{"formula": "BaF2", "sg": "P31m", "xc": "DFT-PBE", "volume [Å³/atom]": 19.3, "experimental value": "BaF2 (Fm-3m): volume = 19.86 Å³/atom (diffraction)"}
{"formula": "Mn2TlSbTe", "sg": "P4mm", "xc": "DFT-r2SCAN", "volume [Å³/atom]": 32.8}
{"formula": "ThK2Cl6", "sg": "I4/m", "xc": "r²SCAN+rVV10", "density [g/cm³]": 3.16, "energy above competing phases [meV/atom]": 25, "cohesive energy [eV/atom]": 4.23}
{"formula": "BiHgCs6F2", "sg": "Fm-3m", "xc": "DFT-PBEsol", "largest atomic moment [μB]": 0.15, "magnetisation [T]": 0.01, "size of the spin polarisation at Fermi level [%]": 5, "lead of parallel spins over the best other order [meV per magnetic atom]": 8}
{"formula": "cotunnite-type thorium dioxide", "xc": "DFT-HSE06", "computed band gap [eV]": 5.10, "experimental value": "ThO2 (fluorite (cubic), Fm-3m): band gap = 5.4 eV (single crystal, spectroscopic ellipsometry)"}
{"formula": "BaSe (barium selenide)", "sg": "Cmcm", "xc": "r²SCAN+rVV10", "density [g/cm³]": 5.38, "energy above competing phases [meV/atom]": 115, "cohesive energy [eV/atom]": 4.74, "experimental value": "BaSe (Fm-3m): cohesive energy = 186 kcal/mol, or 4.03 eV per atom (six-coordinate structure); BaSe (cubic, Fm-3m): density = 5.02 g/cm³ (298 K)"}
{"formula": "LiSbSe2", "sg": "P-3m1", "xc": "HSEsol", "volume [Å³/atom]": 22.5}
{"formula": "NiLiKO2", "sg": "P4/nmm", "xc": "DFT-r2SCAN", "density [g/cm³]": 2.80, "energy above competing phases [meV/atom]": 96, "cohesive energy [eV/atom]": 3.97}
{"formula": "Pb5Pd3K", "sg": "P6/mmm", "xc": "DFT-r2SCAN", "density [g/cm³]": 9.67, "states at Fermi level [per eV per atom]": 0.61}
{"formula": "PtRb2Br4", "sg": "P4/mmm", "xc": "DFT-HSE06", "computed least direct gap [eV]": 2.92}
{"formula": "CrMgAs", "sg": "P4/nmm", "xc": "DFT-r2SCAN", "largest atomic moment [μB]": 3.38, "magnetisation [T]": 0.00, "size of the spin polarisation at Fermi level [%]": 0.0, "lead of parallel spins over the best other order [meV per magnetic atom]": -438}
{"formula": "RbSCN (rubidium thiocyanate)", "sg": "Pmc2_1", "xc": "DFT-PBEsol", "density [g/cm³]": 2.58}